First-principles data

Crystal & Space group & Case & Theory & Remark & Result & measured \\
\hline
Nb$_3$CrAl$_2$C$_2$ & P3m1 & Al$_\text{Nb}^{0}$ (site 3 of 3), 32-atom supercell, referenced to the pure elements & MS1 & doubtful: it includes the strain energy of another functional's geometry & E$_{form}$ 1.5 eV & - \\
SnPt$_4$S$_{10}$ & C2/m & V$_\text{S}^{0}$ (site 1 of 5), 30-atom supercell & DD-RSH-CAM & - & computed max. energy gap near E$_F$ 0.613 eV; computed energy gap between occupied and unoccupied states 0.613 eV & - \\
Ru2RhNi2Al5 & P4mm & neutral Ru vacancy (8-fold site), 40-atom cell & rev-vdW-DF2 & - & density of states within about 0.4 eV of the Fermi energy 0.406 states/eV per atom & - \\
Ag6Al & C2/m & - & MACE-MPA-0 (machine-learned potential) & - & lowest ω$_{opt}$(Γ) (< 0 if imaginary) 57.93 1/cm & - \\
Zr$_2$PtNi$_2$ & P4/mbm & (100) face, 6.9-Å-thick slab & PBEsol & - & E$_{surf}$ 2.3 J/m² & - \\
BaGeAsP & I2$_1$2$_1$2$_1$ & - & MACE-MPA-0 (machine-learned potential) & - & ΔE$_f$ -0.6 eV per atom & - \\
Ca$_2$Ag$_3$In$_2$ & C2/m & (100) face, 15.3-Å-thick slab & LDA & doubtful: it includes the strain energy of another functional's geometry & E$_{surf}$ 0.9 J/m² & - \\
ordered Cd$_{0.875}$Hg$_{0.125}$S$_{0.75}$Te$_{0.25}$ & P3m1 & V$_\text{Te}^{0}$ (site 2 of 2), 48-atom supercell, referenced to the pure elements & PBEsol & - & E$_{form}$ 1.3 eV & - \\
Cd$_4$GeSe$_6$ & Cc & Ga$_\text{Cd}$ (site 2 of 4), substituted fraction x = 1/16 & HSE06 & - & computed max. energy gap near E$_F$ 1.342 eV; computed energy gap between occupied and unoccupied states 0.000 eV & undoped Cd4GeSe6 (Cc): band gap 1.77 eV (single crystal, direct, photocurrent quantum yield spectra) \\
Ba$_2$Sr$_6$Au & Fm-3m & - & HSE12s & - & density of states within about 0.4 eV of the Fermi energy 1.045 states/eV per atom & - \\
Cs$_2$SiH$_6$ & Fm-3m & - & PBEsol & - & C$_{44}$ 9.87 GPa; Poisson's ratio ν$_H$ in the Hill approximation 0.284; v$_L$ (polycrystal) 3.017 km/s; polycrystalline transverse sound velocity 1.658 km/s; Debye temperature from elastic constants 217.6 K & - \\
MgHfAs$_2$ & R-3m & (10-10) face, 4.4-Å-thick slab & r2SCAN & - & density of states within about 0.2 eV of the Fermi energy 0.348 states/eV per atom & - \\
NiC2N2S2 & C2/m & - & DD-r2SCANH & - & computed max. energy gap near E$_F$ 2.928 eV; computed energy gap between occupied and unoccupied states 2.928 eV; highest spin moment of any atom 1.574 μB & band gap 2.5 eV (powder, diffuse reflectance), ordered moment 1.75 μB (for Ni, 1.5 K, neutron powder diffraction) \\
La$_2$Ag$_3$GaAl$_4$ & P-4m2 & V$_\text{Al}^{0}$ (site 3 of 3), 30-atom supercell & PBEsol & - & density of states within about 0.4 eV of the Fermi energy 0.568 states/eV per atom & - \\
CsAu$_3$S$_2$ & P-3m1 & - & LDA & - & computed max. energy gap near E$_F$ 1.948 eV; computed energy gap between occupied and unoccupied states 1.948 eV & - \\
RbSb2 & C2/m & (110) surface, 15.9 Å film & LDA & doubtful: it includes the strain energy of another functional's geometry & E$_{surf}$ 0.6 J/m² & - \\
Chevrel-phase YMo6S8 & R-3 & - & SOGGA & - & density of states within about 0.4 eV of the Fermi energy 0.374 states/eV per atom & - \\
Ba$_2$Nb$_5$O$_9$ & P4/mmm & - & AM05 & - & density of states within about 0.4 eV of the Fermi energy 0.200 states/eV per atom & - \\
CoAl$_5$ & P-3m1 & (10-10) face, 12.1-Å-thick slab & optB88-vdW & doubtful: it includes the strain energy of another functional's geometry & E$_{surf}$ 1.2 J/m² & - \\
MnFe$_2$Rh$_9$ & P4/mmm & - & GAM & not the ground state & density of states within about 0.4 eV of the Fermi energy 1.235 states/eV per atom; spin polarisation near the Fermi level 11.49 %; highest spin moment of any atom 3.739 μB & - \\
Mg2PN3 & Cmc21 & Sb substituting for Mg, 6.25% Sb & vdW-DF2 & - & M$_{tot}$ per cell 0.999 μB; highest spin moment of any atom 0.265 μB & - \\
MgFeRh$_4$Al$_2$ & P4/mmm & Mg$_\text{Al}^{0}$ (site 2 of 2), 32-atom supercell & PBEsol+DMFT & - & largest persistent d-electron local moment in the paramagnet 2.952 μB; largest instantaneous d-shell magnetic moment 3.095 μB & - \\
TaCrN & P31m & (10-10) face, 13.1-Å-thick slab & PBEsol+DMFT & - & largest persistent d-electron local moment in the paramagnet 2.873 μB; largest instantaneous d-shell magnetic moment 3.259 μB & - \\
LaPt$_2$Zn$_4$ & P4$_2$/mnm & - & r2SCAN & - & lattice constant a 7.623 Å; c lattice constant 4.234 Å; volumetric mass density 10.67 g/cm3; average nearest-neighbor distance ⟨d$_{NN}$⟩ 2.646 Å; shortest interatomic contact 2.585 Å & - \\
Nb3TiC2Sn2 & P3m1 & - & rev-vdW-DF2 & - & density of states within about 0.4 eV of the Fermi energy 0.526 states/eV per atom & - \\
ordered In$_{0.5}$Ga$_{0.25}$Al$_{0.25}$As & P-4m2 & Te$_\text{As}$ (next to 2 Ga and 2 In), substituted fraction x = 1/16 & PBEsol & - & computed energy gap between occupied and unoccupied states 0.000 eV & - \\
KYIn$_2$Br$_6$ & R3 & Y$_\text{In}^{0}$ (site 2 of 2), 30-atom supercell & r2SCAN & - & computed max. energy gap near E$_F$ 2.218 eV; computed energy gap between occupied and unoccupied states 0.515 eV & - \\
MgZnGaPN$_4$ & Pc & - & LDA & - & electron effective mass 0.33 mₑ & - \\
NaCl-type PuAs & - & (001) face, 11.5-Å-thick slab & r2SCAN & - & computed band gap 0.0 eV & - \\
Ta$_5$Sb$_4$ & I4/m & (001) face, 5.3-Å-thick slab & PET-OMat-S (machine-learned potential) & - & E$_{surf}$ 1.4 J/m² & - \\
Ni & Fm-3m & (111) surface, 6.0 Å film & MEAM (force field) & - & E$_{surf}$ 1.6 J/m² & Ni (Fm-3m): mean surface energy 2.28 J/m² (crystal-vapor) \\
GeSiCSn & Cm & In$_\text{Ge}$ (site 1 of 3), substituted fraction x = 1/6 & r2SCAN & - & lattice constant a 18.90 Å; b-axis length 3.724 Å; c lattice constant 6.578 Å; average bond length at the dopant site (4 nearest neighbors) 2.555 Å; ΔV$_{atom}$/V$_{atom}$ 2.018 % & - \\